Computed values

With PW91, we obtain for MgYAuCd in F-43m (remark: doubtful: it includes the strain energy of another functional's geometry) an enthalpy of formation of -0.58 eV atom⁻¹.
Calculations on rock-salt yttrium monosulphide in Fm-3m with PW91 yield an enthalpy of formation of -2.17 eV atom⁻¹.
Calculations on L10 AuCu in P4/mmm with GGA-PBE yield an enthalpy of formation of -0.06 eV atom⁻¹. When it is measured, the formation enthalpy is -18 kJ/mol (at 320 K, by liquid tin solution calorimetry).
Calculations on PbSrSn2O6 in P4mm with SevenNet-0 (machine-learned potential) yield an enthalpy of formation of -1.81 eV atom⁻¹.
Calculations on In4Al2P3Sb2As in Cm with vdW-DF-cx yield an enthalpy of formation of -0.21 eV atom⁻¹.
Calculations on Pb2ZrNbO6 in Pmm2 with MACE-MPA-0 (machine-learned potential) yield an enthalpy of formation of -2.33 eV atom⁻¹.
Calculations on ZnRuPBi in R3m with SevenNet-0 (machine-learned potential) yield an enthalpy of formation of -0.04 eV atom⁻¹.
Calculations on ordered In0.4Sc0.2Al0.4N in R3m with PET-OMat-S (machine-learned potential) yield an enthalpy of formation of -0.79 eV atom⁻¹.
With vdW-DF-cx, we obtain for OsSnSe in Pmn2_1 an enthalpy of formation of 0.01 eV atom⁻¹.
With MACE-MPA-0 (machine-learned potential), we obtain for silver tantalate in Cmcm (remark: doubtful: it relaxed to a cell whose proportions differ from the given one's by over 8%) an enthalpy of formation of -2.07 eV atom⁻¹.
With GGA-PBE, we obtain for FeCo2Ni4Cu in Pmm2 (remark: doubtful: it includes the strain energy of another functional's geometry) an enthalpy of formation of 0.02 eV atom⁻¹.
With PBE+U, we obtain for Ca3LaVO6 in C2/c an enthalpy of formation of -3.15 eV atom⁻¹.
Calculations on cubic PbTiO3 in Pm-3m (started as Pm-3m) with GGA-PBE yield an enthalpy of formation of -2.27 eV atom⁻¹. Experiment gives PbTiO3 (macedonite, P4mm) a formation enthalpy of -1198.7 kJ/mol (298.15 K).
Calculations on ZrSi3O8 in Pm with SevenNet-0 (machine-learned potential) yield an enthalpy of formation of -2.72 eV atom⁻¹.
With rVV10, we obtain for ordered SnZr0.5Ti0.5O3 in Pmm2 (remark: doubtful: it includes the strain energy of another functional's geometry) an enthalpy of formation of -2.58 eV atom⁻¹.
With GGA-PBE, we obtain for Pt3CuAl4 in R3 an enthalpy of formation of -0.83 eV atom⁻¹.
With GGA-PBE, we obtain for TiHf in R-3m (remark: doubtful: it includes the strain energy of another functional's geometry) an enthalpy of formation of 0.13 eV atom⁻¹.
Calculations on Sn2ScTaO6 in Pmm2 with LDA yield an enthalpy of formation of -2.73 eV atom⁻¹.
With GGA-PBE, we obtain for Sc2PbSi in Pmn2_1 an enthalpy of formation of -0.47 eV atom⁻¹.
Calculations on scandium orthotantalate in P-4m2 with r²SCAN (remark: doubtful: it includes the strain energy of another functional's geometry) yield an enthalpy of formation of -3.36 eV atom⁻¹.
With MACE-MPA-0 (machine-learned potential), we obtain for ordered CsBr0.5I0.5 in P4/mmm an enthalpy of formation of -1.76 eV atom⁻¹.
With PET-OMat-S (machine-learned potential), we obtain for Ni3HgC in Pm-3m an enthalpy of formation of 0.10 eV atom⁻¹.
With AM05, we obtain for TiSiC2 in P3m1 (remark: doubtful: it includes the strain energy of another functional's geometry) an enthalpy of formation of -0.10 eV atom⁻¹.
With optB88-vdW, we obtain for Ru5Co3Al8 in Pmmm (remark: doubtful: it includes the strain energy of another functional's geometry) an enthalpy of formation of -0.59 eV atom⁻¹.